With rVV10, we obtain for BiOF (space group R-3m) a hole effective mass m_h* harmonically averaged over directions of 1.657 m₀.

Calculations on Cu4PbSrO6 (space group #12) (-3% uniaxial strain along [100]) with GAM yield an atomic volume of 14.4 Å³ per atom.

Calculations on wurtz-stannite ZnCu2GeSe4 (-0.8% biaxial strain in the (100) plane) with r²SCAN yield a strain-induced change in total energy of 1.183 meV atom⁻¹ and a mean in-plane stress σ_∥ (positive = tensile) of -0.970 GPa.

Calculations on MoAs2 (space group #12) (-2% biaxial strain in the (010) plane) with r²SCAN yield a lattice parameter a of 8.890 Å, a unit cell dimension b of 3.379 Å, a c-axis lattice parameter of 7.589 Å, a mass per unit volume of 8.214 g/cm^3, an average nearest-neighbor distance of 2.518 Å and a shortest Mo–neighbor distance in the first coordination shell of 2.552 Å. As measured, MoAs2 (C2/m) has a = 9.064, b = 3.295, c = 7.715 Å (on the paper's own axes).

Calculations on BiLa4Mg4Sb3O2 (space group #38) with optB86b-vdW yield a N(E) within ~0.4 eV of E_F of 0.475 states/eV per atom.

Calculations on Pb2TiLiO6 (space group #146) with GGA-PBEsol yield a N(E) within ~0.2 eV of E_F of 0.282 states/eV per atom.

With r2SCAN+rVV10, we obtain for NiHfSi3 (space group #65) an atomic volume of 14.6 Å³ per atom.

Calculations on BiSbSe3 (space group Cc) with GGA-PBEsol yield a ΔE_f of -0.23 eV/atom.

With r²SCAN, we obtain for In2ScS4 (space group #74) (+1.5% shear strain between [100] and [001]) a N(E) within ~0.4 eV of E_F of 0.400 states/eV per atom, a strain-induced change in total energy of 0.460 meV atom⁻¹ and a τ_shear of 0.419 GPa.

With r2SCAN+D4, we obtain for C8H6Cl4 (space group #2) (remark: doubtful) a hole effective mass m_h* harmonically averaged over directions of 4.767 m₀.

With PET-MAD-S 1.6 (machine-learned potential), we obtain for BeO (space group #225) an energy difference ΔE with respect to the P42/mnm phase of 482.8 meV atom⁻¹.

With CHGNet 0.3.0 (machine-learned potential), we obtain for Ca2Cu6P5 (space group I4/mmm) (-1.6% biaxial strain in the (001) plane) a strain-induced change in total energy of 2.318 meV atom⁻¹ and a mean in-plane stress σ_∥ (positive = tensile) of -1.458 GPa.

Calculations on LaNiO2 (space group P4/mmm) with DFT-LDA (remark: doubtful) yield a maximum site-projected spin moment of 0.000 Bohr magnetons.

Calculations on Ge2Pb9C5 (space group #160) with r²SCAN yield a ΔE_f of 0.98 eV/atom.

Calculations on Cd3Hg2ZnTe6 (space group Cm) (+3% biaxial strain in the (001) plane) with HSE yield a calculated E_g^dir of 0.711 eV.

With r²SCAN, we obtain for VSc3C2P2 (space group #164) an atomic volume of 14.3 Å³ per atom.

With LDA (VWN), we obtain for Mo4Cr2Nb3 (space group #164) (on the lattice of Nb3W2Mo4) (remark: doubtful) a N(E) within ~0.2 eV of E_F of 0.680 states/eV per atom.

With rev-vdW-DF2, we obtain for Ta3SBr7 (space group #8) (+3% uniaxial strain along [010]) a 589 nm reflectivity of 24.68 %, an index of refraction at 589 nm of 2.936, an extinction coefficient κ (λ = 589 nm) of 0.317, an index of refraction at 193 nm of 2.512 and an extinction coefficient κ (λ = 193 nm) of 1.706.

Calculations on CdZn3S3Se (space group Cm) with N12 yield a min. optical phonon freq. at Γ (imag. as negative) of 56.73 1/cm.

Calculations on Zn4Pb4S7Se (space group #156) with GGA-PBEsol yield an atomic volume of 25.8 Å³ per atom.

Calculations on ZnSnPbTe3 (space group #107) with DFT-LDA yield a calculated band gap E_g of 0.00 eV.

Calculations on Ir2Mg4YSr (space group #38) with HSE yield an atomic volume of 22.6 Å³ per atom.

With MACE-MPA-0 (machine-learned potential), we obtain for Ti2AuAg (space group Pmm2) a ΔE_f of -0.15 eV/atom.

Calculations on Mo2TiSi3Ge3 (space group #5) (-1.2% uniaxial strain along [010]) with HSE yield a calculated band gap E_g of 0.00 eV.